Computed values

γ-titanium aluminide [P4/mmm, No. 123], neutral Al vacancy defect (VAl), 32-atom cell, Ti-rich; r²SCAN+rVV10 (remark: doubtful: it includes the strain energy of another functional's geometry); formation energy 2.22 eV
ordered In0.5Ga0.5Se [P3m1, No. 156], isolated sheet, 1 layer; DFT-LDA (remark: doubtful); CBM depth below vacuum 4.52 eV
WRuN [P4/nmm, No. 129]; DFT (PBEsol); density of electronic states g(E) within roughly 0.4 eV on either side of the Fermi level 0.670 states/eV per atom
ZnAs (zinc monoarsenide) [Pbca, No. 61]; DFT (PBE); a 5.736 Å; lattice constant b 7.325 Å; cell parameter along the c axis 7.637 Å; crystallographic density Dx 5.808 g/cc; nearest-neighbor distance averaged over all atoms 2.478 Å; shortest interatomic distance 2.462 Å; vs measured: a = 5.677, b = 7.28, c = 7.559 Å (X-ray diffraction, on the paper's own axes)
LaYTa2O8 [P1, No. 1]; DFT (PBEsol) (remark: doubtful: it includes the strain energy of another functional's geometry); heat of formation -3.21 eV/atom
TiF2Cl2 [Cmmm, No. 65]; PBE+D3(BJ); a 3.906 Å; lattice constant b 15.12 Å; cell parameter along the c axis 3.903 Å; crystallographic density Dx 2.259 g/cc; nearest-neighbor distance averaged over all atoms 2.066 Å; mean nearest-neighbour distance of Cl 2.236 Å
(100) α-cadmium sulfate surface, 13.0 Å film; r2SCAN meta-GGA; calculated minimum direct energy gap 4.044 eV
TiBiRu2O6 [R3, No. 146]; r2SCAN meta-GGA (remark: doubtful); density of electronic states g(E) within roughly 0.4 eV on either side of the Fermi level 0.364 states/eV per atom; spin polarization near EF -68.77 %
ordered GaP0.25Sb0.75 [Cm, No. 8]; DFT (PBEsol); mean interatomic distance between gallium and its 4 nearest neighbouring atoms 2.577 Å
(100) matlockite PbFCl surface [P4/nmm, No. 129], 10.0 Å film; DFT-LDA; CBM depth below vacuum 3.16 eV
Zr6CN5 [P-3m1, No. 164], neutral Zr vacancy defect (VZr) (site 2 of 3), 36-atom cell; DFT (PBEsol); density of electronic states g(E) within roughly 0.4 eV on either side of the Fermi level 0.258 states/eV per atom
Si2CGe [R3m, No. 160]; DFT-LDA; a 3.323 Å; cell parameter along the c axis 18.01 Å
beta-antimony tetroxide, substitutional Te on the Sb site (TeSb) (4-fold site), 1 in 12; DFT (PBEsol); a 12.16 Å; lattice constant b 4.902 Å; cell parameter along the c axis 5.417 Å; mean distance between the dopant and its 4 nearest neighbours 2.038 Å; atomic volume change ΔΩ/Ω0 1.525 %
(110) ordered Cd0.5Hg0.5Te surface [Pmc2_1, No. 26], 8.0 Å film; PBEsol+D3(BJ); CBM depth below vacuum 3.98 eV
wurtzite AlP [P63mc], (10-10) surface, 13.5 Å film; DFT (PBE); nearest-neighbor distance averaged over all atoms 2.346 Å; separation of the film's two opposite outermost atomic planes 11.62 Å; shortest interatomic distance 2.262 Å
NaTaS3 [Pm-3m]; DFT (PBE); volume per atom 22.5 Å^3/atom